GeS4 (P-4) | r2SCAN+rVV10 | ΔH$_f$: -0.1 eV per atom
ScPdB (Fmmm) | r2SCAN | ΔH$_f$: -0.8 eV per atom
Fe$_3$IrCd (P2/m) | r2SCAN | ΔH$_f$: 0.1 eV per atom
rock-salt CoO | HSE06 | ΔH$_f$: -1.5 eV per atom [expt.: formation enthalpy -237.9 kJ/mol]
Sc$_3$MgPtP$_5$ (R3m) | r2SCAN+rVV10 | ΔH$_f$: -1.2 eV per atom
ThMn$_4$Al$_8$ (I4/mmm) | r2SCAN | ΔH$_f$: -0.3 eV per atom
Ir$_2$OS$_3$ (R3m) | r2SCAN+rVV10 | ΔH$_f$: -0.5 eV per atom
ordered Sr$_{0.6}$Ca$_{0.4}$O (Immm) | r2SCAN | ΔH$_f$: -3.0 eV per atom
CuScO (P-1), NM calculation | r2SCAN | ΔH$_f$: -2.2 eV per atom
FeCoRhSbAs$_4$ (P1) | r2SCAN+rVV10 | ΔH$_f$: -0.3 eV per atom
In$_2$N (P-3m1) | r2SCAN | ΔH$_f$: 0.3 eV per atom
NiPd6In (Fm-3m) | r2SCAN | ΔH$_f$: -0.2 eV per atom
Sr3YSb3 (P21/m), no spin | r2SCAN | ΔH$_f$: -1.2 eV per atom
CrO (P42/mmc) | HSE06 | ΔH$_f$: -2.0 eV per atom
VAg$_2$As$_2$ (R-3m) | r2SCAN+rVV10 | ΔH$_f$: -0.1 eV per atom
Ni$_3$CuCd$_4$Zn$_4$ (Pm) | r2SCAN+rVV10 | ΔH$_f$: -0.1 eV per atom